Calculated properties

Within DFT (r2SCAN), double perovskite strontium copper tungstate is found to have a largest atomic spin magnetic moment of 0.708 μB. In experiments on it, the ordered moment is 0.57 μB (for Cu, at 3 K, by neutron diffraction, on a powder).
Within DFT-PBEsol, tetragonal FeWO4Cl (space group P4/nmm, No. 129) (remark: not the ground state) is found to have a largest atomic spin magnetic moment of 4.072 μB.
hexagonal La3CrAlS7 (lanthanum chromium aluminum sulfide) (space group P63, No. 173) was studied in DFT (r2SCAN), where its largest atomic spin magnetic moment equals 3.549 μB.
Within DFT-PBEsol, a (010)-oriented monoclinic Ba2RuO2Se2 surface (space group C2/m, No. 12) (8.0 Å film) is found to have a largest atomic spin magnetic moment of 1.134 μB.
rhombohedral MgZnPbMnO6 (space group R3, No. 146) was studied in DD-RSH-CAM, where its largest atomic spin magnetic moment equals 3.299 μB.
The (110) surface of TiVO4 (space group Pmma) (7.9 Å film) was studied in hybrid DFT (HSE06), where its largest atomic spin magnetic moment equals 1.400 μB.
Within MS-PBEl, monoclinic BaRuO4F (space group C2/m, No. 12) is found to have a largest atomic spin magnetic moment of 0.526 μB.
rhombohedral RbTbS2 (rubidium terbium sulfide) (space group R-3m, No. 166) was studied in HISS, where its largest atomic spin magnetic moment equals 5.988 μB.
A (11-20) slab of rhombohedral RbCrSe2 (rubidium chromium selenide) (space group R-3m, No. 166) (7.6 Å film) was studied in r2SCAN+rVV10, where its largest atomic spin magnetic moment equals 3.189 μB.
tetragonal PdFeCl4 (palladium iron chloride) (space group I-4, No. 82) was studied in TM, where its largest atomic spin magnetic moment equals 3.477 μB.
Within DFT-PBEsol, the neutral Mo self-interstitial in orthorhombic Sr4MoAlO8 (strontium molybdenum aluminum oxide) (space group Cmmm, No. 65) (28-atom cell) (remark: doubtful: differences from other cells or methods may come from unequal k-meshes, smearings or other settings) is found to have a largest atomic spin magnetic moment of 1.927 μB.
Within BLYP, a neutral N interstitial in Sr3VN3 (space group Cmcm) (28-atom cell) (remark: doubtful: differences from other cells or methods may come from unequal k-meshes, smearings or other settings) is found to have a largest atomic spin magnetic moment of 0.327 μB.
A (11-20) slab of rhombohedral CoOsF6 (cobalt osmium fluoride) (space group R-3, No. 148) (10.4 Å film) was studied in hybrid DFT (HSE06), where its largest atomic spin magnetic moment equals 2.709 μB.
Within HSE12s, a (11-20)-oriented trigonal BaFeO6I surface (space group P312, No. 149) (5.2 Å film) (remark: not the ground state) is found to have a largest atomic spin magnetic moment of 2.883 μB.
Within DFT (r2SCAN), a (110)-oriented tetragonal intermetallic IrCo2Al surface (space group P4/mmm, No. 123) (5.5 Å film) is found to have a largest atomic spin magnetic moment of 1.864 μB.
triclinic CrGe2F6 (space group P-1, No. 2) was studied in BEEF-vdW, where its largest atomic spin magnetic moment equals 3.723 μB.
A-site-ordered perovskite YMn3Al4O12 was studied in DD-RSH-CAM (remark: not the ground state), where its largest atomic spin magnetic moment equals 3.647 μB.
Within mTASK, a W dopant on a Zn site in orthorhombic zinc germanium nitride (1 in 8) is found to have a largest atomic spin magnetic moment of 1.218 μB.
monoclinic Hf3VO8 (hafnium vanadium oxide) (space group C2/m, No. 12) was studied in r2SCAN+D3(BJ), where its largest atomic spin magnetic moment equals 0.883 μB.
Within AM05, SnCr2Te4 (space group I41/amd) is found to have a largest atomic spin magnetic moment of 3.243 μB.
Within MS0, monoclinic MgCoF5 (magnesium cobalt fluoride) (space group C2/c, No. 15) (remark: not the ground state) is found to have a largest atomic spin magnetic moment of 3.257 μB.
An I dopant on a Se site in trigonal Ba2Zn2O2SeTe (space group P3m1, No. 156) (1 in 4) was studied in HLE16, where its largest atomic spin magnetic moment equals 0.070 μB.
Within TM, hexagonal BeLa3CrS7 (beryllium lanthanum chromium sulfide) (space group P63, No. 173) (remark: not the ground state) is found to have a largest atomic spin magnetic moment of 2.839 μB.
Within DFT-PBEsol, a (100)-oriented film of Rb3NiO2 (rubidium nickel oxide) (about 9 Å thick, with Cs for the outermost Rb) is found to have a largest atomic spin magnetic moment of 0.827 μB.
Within DFT (LDA), CrRuFeGe (space group R3m) is found to have a largest atomic spin magnetic moment of 1.936 μB.
Within rVV10, monoclinic Cd4Sn8Zn4O15N (space group Cm, No. 8) (remark: doubtful: the moment doesn't fit the electron count, so bands are partly filled on this k-mesh) is found to have a largest atomic spin magnetic moment of 0.107 μB.
Within MS-B86bl, U2O2Te (space group I4/mmm) is found to have a largest atomic spin magnetic moment of 2.688 μB.
Within DFT (r2SCAN), a (001)-oriented orthorhombic chromium antimony trisulfide surface (space group Pnma, No. 62) (6.3 Å film) is found to have a largest atomic spin magnetic moment of 2.920 μB.
Within BEEF-vdW, the neutral F self-interstitial in trigonal K3NaP2O6F2 (space group P-3m1, No. 164) (42-atom cell) is found to have a largest atomic spin magnetic moment of 0.096 μB.
triclinic Li2TlMnBr6 (lithium thallium manganese bromide) (space group P-1, No. 2) was studied in hybrid DFT (HSE06), where its largest atomic spin magnetic moment equals 4.069 μB.
A (111) slab of cubic Cs2NpBr6 (cesium neptunium bromide) (space group Fm-3m, No. 225) (12.7 Å film) was studied in DFT-PBEsol, where its largest atomic spin magnetic moment equals 3.002 μB.
Within rVV10+SOC, tetragonal UNI (space group P4/nmm, No. 129) is found to have a largest atomic spin magnetic moment of 1.686 μB and a largest magnitude of the atomic orbital moment μL of 1.797 μB.